Computed values

## Li2MgMn3O8 (space group R-3m, no. 166)
DFT-PBEsol results
volume: 9.7 Å³ per atom

## WMo3S8 (space group P-6m2, no. 187)
DFT (LDA) results
volume: 16.9 Å³ per atom

## Zr3Fe3B (space group Fd-3m, no. 227)
DFT-PBE results
volume: 15.9 Å³ per atom

## D022 NbAl3 (space group I4/mmm)
PET-OMAD-S (machine-learned potential) results
volume: 15.7 Å³ per atom

## LaZn2 (space group Imma, no. 74)
PET-OMat-S (machine-learned potential) results
volume: 22.5 Å³ per atom
expt.: volume = 23.00 Å³/atom (diffraction)

## simple cubic Sb
DFT (LDA) results
volume: 28.4 Å³ per atom
expt.: volume = 31.55 Å³/atom (diffraction)

## Hf2Zr5N7 (space group C2/m), C2/m order with 33% unlike pairs
PET-OMat-S (machine-learned potential) results
volume: 12.0 Å³ per atom

## TiNbCo4Al2 (space group P4/mmm, no. 123)
AM05 results
volume: 12.3 Å³ per atom

## GdIr2B2 (space group Fddd, no. 70)
PBE+U results
volume: 14.9 Å³ per atom
expt.: volume = 14.56 Å³/atom (diffraction)

## Hf3Al3C5 (space group P6_3/mmc, no. 194), -0.5% equibiaxial strain in (0001)
DFT-PBEsol results
volume: 11.7 Å³ per atom

## W2NbMoGe2Si6 (space group Pm, no. 6), -1% equibiaxial strain in (001)
DFT-PBEsol results
volume: 13.8 Å³ per atom

## GeSi2O6 (space group C2), +0.8% uniaxial strain along [100]
MACE-MPA-0 (machine-learned potential) results
volume: 13.7 Å³ per atom

## orthorhombic MgGeN2 (space group Pna21), -2% biaxial strain in the (001) plane
PET-OMat-S+D3(BJ) (machine-learned potential) results
volume: 11.5 Å³ per atom

## cubic SrSnO3, at 7.5 gigapascals
DFT-PBE results
volume: 13.3 Å³ per atom
expt.: SrSnO3 (Pnma) at ambient pressure: volume = 13.13 Å³/atom (diffraction)

## cubic SrSi2
DFT-r2SCAN results
volume: 23.3 Å³ per atom
expt.: volume = 23.26 Å³/atom (diffraction)

## HgZnTe2 (space group P3m1, no. 156)
PBEsol+U results
volume: 31.4 Å³ per atom